PtSe2, Cl substituting for Se in a sheet, 12.5% Cl by HSE06 => computed largest energy gap near the Fermi level 1.310 eV, computed energy of the lowest unoccupied state relative to the highest occupied state 0.000 eV
α-gallium(III) oxide (R-3c), hafnium atom occupying a gallium lattice site, with 6.25% hafnium by HSE06 => computed largest energy gap near the Fermi level 4.241 eV, computed energy of the lowest unoccupied state relative to the highest occupied state 0.000 eV; vs experimental value: undoped Ga2O3 (α, corundum, R-3c): band gap = 5.1 eV
Ba4HfO6 (R-3c) by revPBE0 => computed largest energy gap near the Fermi level 5.351 eV, computed energy of the lowest unoccupied state relative to the highest occupied state 5.351 eV
AgNCO (P21/m), germanium atom occupying an oxygen lattice site, 1 in every 8 substituted by HSE06+D3(BJ) => computed largest energy gap near the Fermi level 1.132 eV, computed energy of the lowest unoccupied state relative to the highest occupied state 1.081 eV, total spin magnetic moment of the cell 2 Bohr magnetons
Mg2C (Fm-3m) by HSE06 => computed largest energy gap near the Fermi level 1.401 eV, computed energy of the lowest unoccupied state relative to the highest occupied state 1.401 eV
BaHfAs2O8 (P-3) by HSE12 => computed largest energy gap near the Fermi level 6.565 eV, computed energy of the lowest unoccupied state relative to the highest occupied state 6.565 eV
MgBeSi2As4 (I-4) by revPBE0 => computed largest energy gap near the Fermi level 2.524 eV, computed energy of the lowest unoccupied state relative to the highest occupied state 2.524 eV
ilmenite-type magnesium metasilicate, cobalt atom occupying a magnesium lattice site, 1 in every 8 substituted by B1WC => computed largest energy gap near the Fermi level 3.854 eV, computed energy of the lowest unoccupied state relative to the highest occupied state 3.854 eV, total spin magnetic moment of the cell 3 Bohr magnetons, maximum spin magnetic moment on a single atom 2.661 Bohr magnetons; vs experimental value: undoped MgSiO3 (enstatite, Pbca): band gap = 8.8 eV (300 K, normal-incidence specular reflectance)
SrLa2O4 (Fd-3m) by HISS => computed largest energy gap near the Fermi level 5.851 eV, computed energy of the lowest unoccupied state relative to the highest occupied state 5.851 eV
In6P5As (C2) by HSE06 => computed largest energy gap near the Fermi level 1.177 eV, computed energy of the lowest unoccupied state relative to the highest occupied state 1.177 eV
Ge2Si (C2), boron atom occupying a silicon lattice site (next to 2 Ge and 2 Si), 1 in every 16 substituted by HSE06 => computed largest energy gap near the Fermi level 1.212 eV, computed energy of the lowest unoccupied state relative to the highest occupied state 0.000 eV
strontium orthostannate (Sr2SnO4) (P42/ncm), phosphorus atom occupying an oxygen lattice site (site 2 of 3), 1 in every 16 substituted by LC-ωPBE (remark: doubtful) => computed largest energy gap near the Fermi level 5.971 eV; vs experimental value: undoped Sr2SnO4 (Cmce): optical gap = 4.6 eV (roughly, at an unstated temperature, by optical absorption)
ordered In0.6Ga0.4P (C2), selenium atom occupying a phosphorus lattice site (site 1 of 3), 1 in every 15 substituted by LDA => computed largest energy gap near the Fermi level 0.632 eV, computed energy of the lowest unoccupied state relative to the highest occupied state 0.000 eV
KTeOF3 (P21), Sb substituting for Te, 1 in 4 by HSE06 => computed largest energy gap near the Fermi level 2.915 eV, computed energy of the lowest unoccupied state relative to the highest occupied state 2.201 eV, total spin magnetic moment of the cell 1 Bohr magnetons, maximum spin magnetic moment on a single atom 0.186 Bohr magnetons
ordered PbS0.25Se0.75 (P-1), antimony atom occupying a sulfur lattice site, 1 in every 4 substituted by OFR2 => computed largest energy gap near the Fermi level 0.365 eV, computed energy of the lowest unoccupied state relative to the highest occupied state 0.000 eV
Cd5Zn3Se6Te2 (R3m), Mg substituting for Zn (site 1 of 3), 1 in 9 by r²SCAN+D3(BJ)-ATM => computed largest energy gap near the Fermi level 0.254 eV, computed energy of the lowest unoccupied state relative to the highest occupied state 0.254 eV
germanium disulfide (GeS2) (I-42d), tellurium atom occupying a sulfur lattice site, 1 in every 32 substituted by LAK => computed largest energy gap near the Fermi level 2.576 eV, computed energy of the lowest unoccupied state relative to the highest occupied state 2.576 eV; vs experimental value: undoped GeS2 (phase not stated): band gap = 3.4 eV
Hf3S4Se2, isolated sheet by r²SCAN => computed largest energy gap near the Fermi level 1.403 eV, computed energy of the lowest unoccupied state relative to the highest occupied state 1.403 eV
tungsten dinitride (WN2) (Fd-3m), tantalum atom occupying a tungsten lattice site, 1 in every 8 substituted by WC => computed largest energy gap near the Fermi level 0.800 eV, computed energy of the lowest unoccupied state relative to the highest occupied state 0.000 eV
chalcopyrite CuGaSe2 (I-42d), Hg substituting for Ga, 1 in 8 by HSE06 => computed largest energy gap near the Fermi level 1.199 eV, computed energy of the lowest unoccupied state relative to the highest occupied state 0.000 eV; vs experimental value: undoped CuGaSe2 (chalcopyrite, I-42d): band gap = 1.68 eV (300 K)
ordered Sn0.25Ge0.625Si0.125 (Pmm2), neutral tin-on-germanium antisite defect (site 1 of 5), 32-atom supercell by PBEsol0 => computed largest energy gap near the Fermi level 0.655 eV, computed energy of the lowest unoccupied state relative to the highest occupied state 0.655 eV
GeSi11 (C222) by MGGAC => computed largest energy gap near the Fermi level 1.222 eV, computed energy of the lowest unoccupied state relative to the highest occupied state 1.222 eV
ordered Cd0.125Zn0.875S (Pm) by PBEsol => computed largest energy gap near the Fermi level 1.869 eV, computed energy of the lowest unoccupied state relative to the highest occupied state 1.869 eV
Y3Sc2InN6 (P2/m) by MS2 => computed largest energy gap near the Fermi level 0.726 eV, computed energy of the lowest unoccupied state relative to the highest occupied state 0.726 eV